monoclinic lithium metavanadate [P2₁/c, no. 14] / r2SCAN meta-GGA / E_f -2.53 eV atom⁻¹
tetragonal Nb₅Ge₃ / r2SCAN meta-GGA / volume per atom 16.7 Å^3/atom
monoclinic K₅CuO₄ (potassium copper oxide) [P2₁/c, no. 14] / r2SCAN+U / shear modulus 16 GPa / Young's modulus 39 GPa
monoclinic Li₂Ni₁₉Si₆O₃₂ [C2/m, no. 12] / HSE06 hybrid DFT / calculated Eg (direct) 4.43 eV
orthorhombic Bi₃TaO₇ (bismuth tantalum oxide) [Cmcm, no. 63], (010) facet / r2SCAN meta-GGA / surface energy per unit area 0.53 J m⁻²
tetragonal YRh₄B₄ (yttrium rhodium boride) [P4₂/n, no. 86] / r2SCAN meta-GGA / E_f -0.65 eV atom⁻¹
tetragonal InAlSb₂ (indium aluminum antimonide) [I4̄2d, no. 122], carriers: holes / full matrix elements in PBEsol, on HSE06's bands / mobility of holes computed using the full matrix elements 500 cm² V⁻¹ s⁻¹
rhombohedral KSbTe₂ [R3̄m, no. 166], (101̄4) facet / r2SCAN+rVV10 / E_vac − E_VBM 4.53 eV
orthorhombic LiSi₂As₃ [Cmc2₁, no. 36] / r2SCAN meta-GGA / crystal density 3.68 g cm⁻³ / energy above the convex hull of competing phases 28 meV atom⁻¹ / cohesive energy 3.52 eV atom⁻¹
tetragonal Mo₃Sb₅Te₂ [I4/mmm, no. 139], (301) facet / r2SCAN+rVV10 (remark: may be polar) / surface energy per unit area 1.39 J m⁻²
cassiterite (tin dioxide), temperature: 300 / r2SCAN meta-GGA / c-axis κ_lat at 300 K from first-principles Boltzmann transport (r²SCAN) 59.84 W m⁻¹ K⁻¹; vs expt.: thermal conductivity = 98 W/(m K) (along c, 300 K)
PbLaSn2GeP3S12 [P1] / SCAN / E_f -0.69 eV atom⁻¹
CsBaP [Pnma], temperature: 300 / r2SCAN+rVV10 / r2SCAN Boltzmann-transport lattice thermal conductivity κl along the best-conducting direction at 300 K 1.49 W m⁻¹ K⁻¹ / r2SCAN-BTE orientationally averaged lattice thermal conductivity at 300 K in the isotopically pure limit 1.22 W m⁻¹ K⁻¹ / four-phonon contribution to the total scattering rate of heat-carrying phonons at 300 K (BTE, r2SCAN) 14.8 % / thermal-conductivity-weighted median phonon mean free path at 300 K from r2SCAN BTE calculations 19.4 nm / κL along a at 300 K (BTE, r2SCAN) 0.96 W m⁻¹ K⁻¹ / BTE-calculated b-direction phonon thermal conductivity κph at 300 K in r2SCAN 1.49 W m⁻¹ K⁻¹
orthorhombic TaMn₂B₄ (tantalum manganese boride) [Immm, no. 71] / r2SCAN meta-GGA / total magnetic moment per atom 0.67 μB per atom
tetragonal CuAu₂O₄ (copper gold oxide) [I4₁/a, no. 88] / HSE06 hybrid DFT / calculated band gap Eg 2.21 eV
cubic Ir₃InB (iridium indium boride) [Pm3̄m, no. 221] / r2SCAN meta-GGA / bulk modulus K 256 GPa
orthorhombic TlSbO₂ [Pbcm, no. 57] / r2SCAN meta-GGA / volume per atom 21.1 Å^3/atom
CsMn2FeO6 [C2/m], (001) surface / r2SCAN+U / surface energy per unit area 0.32 J m⁻²
trigonal GaPO₃ClF [P3, no. 143] / r2SCAN+rVV10 / total magnetic moment per atom 0.00 μB per atom
ScTaC2 [R-3m] / r2SCAN meta-GGA / volume per atom 11.7 Å^3/atom
VBrF2 [C2/m] / r2SCAN+U+rVV10 / E_exf per unit area 13.4 meV/Å^2
cubic Sr₂BiI (strontium bismuth iodide) [Fd3̄m, no. 227], temperature: 900, bands: hse06, carriers: electrons, doping: 19 / derived from AMSET without the carriers' screening of phonons (r2SCAN's bands fitted to HSE06's, with spin-orbit coupling), and from the phonons' Boltzmann equation (r2SCAN+rVV10) / dimensionless figure of merit at 900 K, optimised over electron concentration, with the phonon thermal conductivity scaled from 300 K 1.09
titanium dioxide-OI [Pbca, no. 61] / r2SCAN meta-GGA / E_f -3.27 eV atom⁻¹; vs expt.: formation enthalpy = -941.8 kJ/mol (brookite, 298 K)
rhombohedral Sc₃Ti₅C₈ (scandium titanium carbide) [R3̄m, no. 166] / r2SCAN meta-GGA / shear modulus 139 GPa / Young's modulus 344 GPa